First-principles data

At the GW (G0W0@PBE) level, rock-salt SrTe (+1.2% isotropic strain within the (111) plane) shows a calculated minimum direct band gap of 3.640 eV. When unstrained SrTe (Fm-3m) is measured, the smallest direct gap is 3.6 eV (optical spectroscopy).

According to PET-OMat-S (machine-learned potential), L12 YIn₃ (-4.5% isotropic strain within the (001) plane) has a volume per atom of 24 Å3/atom. Measurements on unstrained YIn3 (Pm-3m) find a volume of 24.33 Å³/atom (diffraction).

According to PBE0@PBE, ZnSe (-1% isotropic strain within the (001) plane) has a calculated minimum direct band gap of 3.135 eV. Measurements on unstrained ZnSe (F-43m) find a band gap of 2.71 eV (direct).

At the DFT (PBEsol) level, AlB2-type HfB2 in P6/mmm (-0.8% uniaxial strain along [0001]) shows a ρ × λ parallel to the c axis of 24.75 10⁻¹⁶ Ω m², an E(ε) − E(0) of 0.845 meV atom⁻¹ and a σ_uniaxial (tensile > 0) of -3.358 GPa.

According to HSE06@PBE, CsNa₃Cl₄ in Pm-3m has a calculated energy gap of 4.9 eV.

According to DFT-LDA, NbTaMo₂ in Fm-3m has an electronic density of states near the Fermi level (within about 0.2 eV) of 0.569 states/eV per atom and a mean Fermi velocity ⟨v_F⟩ of 8.312 10⁵ m/s.

At the DFT (PBEsol) level, B2 RuTi in Pm-3m shows a volume per atom of 14 Å3/atom. In the lab, it shows a volume of 14.47 Å³/atom (diffraction).

According to PET-OMAD-S (machine-learned potential), ScTi₃Ru₄ in Im-3m has a volume per atom of 14 Å3/atom.

At the PET-OMat-S (machine-learned potential) level, TiPtSi in F-43m shows a volume per atom of 17 Å3/atom.

According to DFT (PBEsol), MgZn2S2Te in P3m1 (remark: doubtful) has a lowest ω_opt(Γ) (< 0 if imaginary) of 44.53 cm-1.

According to r2SCAN meta-GGA, B20 PtAl in P213 has a volume per atom of 15 Å3/atom.

At the MACE-MPA-0 (machine-learned potential) level, α-LaC₂ (+2% uniaxial deformation along [110]) shows a volume per atom of 17 Å3/atom. Experimentally, unstrained LaC2 (I4/mmm) has a volume of 16.95 Å³/atom (diffraction).

According to PET-OMat-S (machine-learned potential), Au₂AgSn in P-6m2 (remark: without LO-TO splitting) has a highest optical phonon frequency at Γ of 154 cm-1.

At the DFT (PBEsol) level, Ga₂AlSb₃ in I-4m2 shows a calculated minimum direct band gap of 0.340 eV.

According to DFT-LDA, NbTa₃ in P4/mmm has a volume per atom of 17 Å3/atom.

According to DFT (PBEsol), InSn3 in I4/mmm (remark: doubtful) has a mixing energy relative to In and Sn in the I4/mmm structure of 3.607 meV atom⁻¹.